r2SCAN predicts that a neutral Hf-on-Pd antisite (site 2 of 3) in tetragonal In4Pd5Hf (P4/mmm) (periodic cell with 40 atoms) has a density of states N(E) averaged over approximately EF ± 0.4 eV of 0.401 states/eV per atom.
HSE03 gives Ta2Nb2V3C7 (R-3m) a density of states N(E) averaged over approximately EF ± 0.4 eV of 0.372 states/eV per atom.
HISS gives a neutral C interstitial in MgNi2Al (Fm-3m) (32-atom cell) a density of states N(E) averaged over approximately EF ± 0.4 eV of 0.287 states/eV per atom.
r2SCAN gives a neutral Cr-site vacancy in orthorhombic Ru3Cr (Imm2) (36-atom cell, Cr-rich growth conditions) a formation enthalpy of 1.99 eV.
HSE06 gives a neutral Al interstitial in tetragonal AlIn2AsSb2 (I-4m2) (30-atom supercell, elemental reference states) (remark: doubtful: it includes the strain energy of another functional's geometry) a formation enthalpy of 2.47 eV.
PBEsol predicts that a P substitutional on S in orthorhombic VCuK2S4 (Fddd) (1 of 16 replaced) has a cell spin magnetic moment of 1 μB and a largest on-site spin moment of 0.254 μB.
LDA gives a B substitutional on N (site 1 of 3) in trigonal WNb3CN3 (P3m1) (1 of 12 replaced) (remark: doubtful: it includes the strain energy of another functional's geometry) a substitution energy E_sub of 3.75 eV.
PBEsol predicts that a neutral Nb-site vacancy in tetragonal GaNiNb4 (P4/mcc) (periodic cell with 24 atoms) has a density of states N(E) averaged over approximately EF ± 0.4 eV of 0.924 states/eV per atom.
HSE06 gives the tetragonal NbTa8 (1 1 0) surface (I4/mmm) (t_film = 20.9 Å) (remark: doubtful: it includes the strain energy of another functional's geometry) a specific surface energy of 2.63 J m⁻².
PBEsol+SOC predicts that the orthorhombic UPO4Cl (0 0 1) surface (Cmcm) (t_film = 3.5 Å) (remark: doubtful: differences from other cells or methods may come from unequal k-meshes, smearings or other settings) has a specific surface energy of 0.67 J m⁻².
HSE06 predicts that the tetragonal AgMgSr (1 0 0) surface (P4/nmm) (t_film = 6.8 Å) has a calculated energy band gap of 0.00 eV.
PBEsol predicts that trigonal Al2NiTi (P3m1) (remark: without LO-TO splitting) has a highest-frequency Γ mode without LO–TO splitting of 337 cm^-1.
SCAN+rVV10 gives a Pt substitutional on Al (site 1 of 3) in orthorhombic aluminum tetraoxycarbide (Cmc21) (1 of 24 replaced) a calculated maximum bandgap in the neighbourhood of the Fermi energy of 2.088 eV and a calculated energy gap between occupied and unoccupied states of 0.730 eV.
optB88-vdW gives the trigonal Al4N3P (11-20) surface (P3m1) (t_film = 4.9 Å) an ionisation energy of 5.34 eV.
r2SCAN predicts that orthorhombic Ga2NiSc (Cmcm) has an atomic volume of 15.3 Å3/atom. When Ga2NiSc (Cmcm) is measured, the volume is 15.59 Å³/atom (diffraction).
vdW-DF-cx predicts that cubic AlCuPtMn (F-43m) (remark: doubtful: it includes the strain energy of another functional's geometry) has an enthalpy of formation of -0.40 eV atom⁻¹.